First-principles data

zincblende BeSe, at 20 GPa; r2SCAN+D4; average high-frequency dielectric constant: 5.874; static refractive index n(0) averaged over directions: 2.424; n$_{e}$ − n$_{o}$: 0.000 [measured: BeSe (F-43m) at ambient pressure: electronic permittivity = 6.1]
In$_{7}$P$_{6}$Sb (space group R3m); DFT (LDA) (remark: doubtful: it includes the strain energy of another functional's geometry); formation energy from the elements: -0.17 eV/atom
Sr$_{3}$Al$_{2}$As$_{3}$P (space group C2), -2.4% uniaxial strain along [100]; DFT (r2SCAN); volume per atom: 26.2 Å³ per atom
BaNiZnH$_{6}$ (space group P$\bar{6}$m2); DFT (LDA); volume per atom: 9.6 Å³ per atom
MgCd$_{3}$Se$_{3}$S (space group R3m); r2SCAN+D3(BJ)-ATM; hole effective mass (harmonic mean over directions): 0.364 m0; highest Γ-point phonon frequency of the simulation cell: 324.2 cm⁻¹; energy relative to the composition-weighted average of MgCd$_{3}$S$_{4}$ and MgCd$_{3}$Se$_{4}$ in their P$\bar{4}$3m forms: 4.089 meV/atom
ZrPt$_{2}$S$_{3}$Se$_{3}$ (space group P3m1); rVV10; volume per atom: 21.7 Å³ per atom
ReNi$_{8}$ (space group I4/mmm); hybrid DFT (HSE06); calculated bandgap: 0.00 eV
Sr$_{2}$Bi$_{2}$O$_{7}$ (space group Imma); DFT (PBEsol); lowest optical phonon frequency at Γ (imaginary shown as negative): 40.68 cm⁻¹